Task: estimate the SevenNet-0 (machine-learned potential) result for CsCu2BiCl6 (cesium copper bismuth chloride) (space group R-3) (under uniaxial strain of -2% in the [0001] direction).
Answer: volume 33.9 Å³/atom

Task: estimate the WC result for Sc4IrAu intermetallic (space group P4/mmm).
Answer: density of states within about 0.2 eV of the Fermi level 1.534 states/eV per atom

Q: What does PBEsol give for strontium thiogallate (space group I422)?
A: The elastic constant C33 is 116.7 GPa, the elastic constant C44 is 23.03 GPa, the highest zone-centre vibration of the computed cell is 392.7 cm⁻¹, the Poisson's ratio (Hill average) is 0.243, the longitudinal speed of sound in a polycrystal is 4.381 km/s and the transverse speed of sound in a polycrystal is 2.554 km/s.

Task: estimate the LDA result for rock-salt indium monoselenide (remark: without LO-TO splitting).
Answer: highest zone-center phonon frequency 105 cm-1
Measurements on InSe (gamma (layered), R3m) find a highest zone-centre phonon of 227 cm⁻¹ (Raman).